First-principles data

Calculations on hexagonal cadmium monosulfide (uniaxial strain ∥ [11-20]: -1%) with GGA-PBEsol yield an E_strained − E_unstrained of 0.445 meV/atom and a uniaxial normal stress (compression negative) of -0.502 GPa. With GGA-PBEsol, we obtain for wurtzite germanium carbide (wurtzite-type initial configuration) a volume per atom of 12 Å3/atom. With GGA-PBEsol, we obtain for V in Im-3m a mass per unit volume of 6.532 g cm⁻³, a mean nearest-neighbor separation of 2.562 Å, a cell length a of 2.959 Å and an average of the 8 shortest interatomic distances from the V site of 2.562 Å. Experimentally, it has a density of 6.11 g/cm³ (bcc) and a = 3.04 Å (bcc). With PET-OMat-S (machine-learned potential), we obtain for trigonal Li18Pb5Si3 in P3m1, #156 a lowest zone-centre optic mode frequency (negative when imaginary) of 19.37 1/cm. Calculations on a nanosheet of SnGe5Te3Se3 with GGA-PBE yield a directional harmonic mean hole mass ⟨1/mh*⟩⁻¹ of 0.146 m_0. With PET-OMat-S (machine-learned potential), we obtain for orthorhombic lithium iron orthosilicate in Amm2, #38 an incompressibility of 45 GPa. Calculations on tetragonal ordered MgTe0.5S0.5 in P-4m2, #115 with LDA yield a calculated direct band gap of 1.569 eV. Calculations on orthorhombic zinc silicon nitride with r²SCAN yield a d_max from N to its first coordination shell of 1.751 Å. With LDA, we obtain for beta-HgS in F-43m (remark: without LO-TO splitting) an ω_max(Γ) of 185 1/cm. Measurements on HgS (F-43m) find a highest zone-centre phonon of 177 cm⁻¹ (film, optical spectra). With GGA-PBEsol, we obtain for rhombohedral Ba2HgGa2O6 in R-3m, #166 (remark: doubtful) a directional harmonic mean hole mass ⟨1/mh*⟩⁻¹ of 1.170 m_0. With PET-OMAD-S+D3(BJ) (machine-learned potential), we obtain for InAl2GaO6 in R3 (+1% biaxial strain in the (0001) plane) a volume per atom of 10 Å3/atom. Calculations on rhombohedral cobaltic fluoride in R-3c, #167 with GGA-PBE yield a mass per unit volume of 4.059 g cm⁻³. As measured, CoF3 (R-3c) has a density of 3.88 g/cm³ (hexagonal). Calculations on rhombohedral NiFe in R-3m, #166 ((0001) plane strained biaxially by +1%) with GGA-PBEsol yield a magnetic moment of 1.6 Bohr magnetons per atom. In the lab, unstrained Fe0.5Ni0.5 (alloy, Fm-3m) shows a saturation moment per atom of 1.56 μB (single crystal, 300 K, disordered, volume magnetization). Calculations on monoclinic SnZnS2 in Pm, #6 (uniaxial strain ∥ [100]: -1%) with rVV10 yield a volume per atom of 26 Å3/atom. Calculations on monoclinic Ga4Al2P3As3 in Pm, #6 with r²SCAN0 yield a calculated direct band gap of 2.845 eV. With revTPSS, we obtain for hexagonal V3Ti2Ge3 in P63/mcm, #193 (at the lattice parameters of Hf3Ti2Ge3) a magnetic moment of 0.4 Bohr magnetons per atom. With rev-vdW-DF2, we obtain for hexagonal SiC11 in P-6m2, #187 a volume per atom of 10 Å3/atom. With rev-vdW-DF2, we obtain for rhombohedral GeSi3C in R3m, #160 a calculated band gap of 0.0 eV. Calculations on Zr4Al3C6 in P63/mmc (+1% uniaxial strain along [11-20]) with GGA-PBEsol yield a volume per atom of 12 Å3/atom. Calculations on cubic Cs2AuInBr6 in Fm-3m, #225 with GGA-PBE (remark: without LO-TO splitting) yield an ω_max(Γ) of 141 1/cm. Calculations on AlB2-type holmium diboride (biaxially strained by +2% in the (0001) plane, cell otherwise fixed) with GGA-PBE yield a mean Fermi speed of 2.683 10⁵ m/s, a max. atomic spin moment ms of 3.780 μ_B, an E_strained − E_unstrained of 11.21 meV/atom and an average of the two in-plane principal stresses (tension taken as positive) of 7.312 GPa. With SevenNet-l3i5 (machine-learned potential), we obtain for rhombohedral La2Au4CdGe in R-3m, #166 (remark: doubtful: it relaxed to a cell whose proportions differ from the given one's by over 8%) an isotropic shear modulus μ (Hill approximation) of 6.18 GPa, an aggregate Young's modulus Y (VRH) of 18.05 GPa, a second-order elastic constant C11 of 111.4 GPa, a second-order elastic constant C12 of 77.78 GPa, a second-order elastic constant C13 of 64.84 GPa and a second-order elastic constant C33 of 72.35 GPa. With PBE+D3(BJ), we obtain for hexagonal TaMoS4 in P-6m2, #187 ((0001) plane strained biaxially by +1.2%) a cell length a of 3.267 Å, a unit-cell parameter c of 11.96 Å, a mass per unit volume of 6.088 g cm⁻³, a mean nearest-neighbor separation of 2.443 Å, a minimum first-shell coordination distance d_min of Ta of 2.460 Å and a d_max from Ta to its first coordination shell of 2.460 Å. Calculations on tetragonal Zn4HfSiO8 in I-4, #82 with PBE0@PBE yield a calculated band gap of 5.1 eV.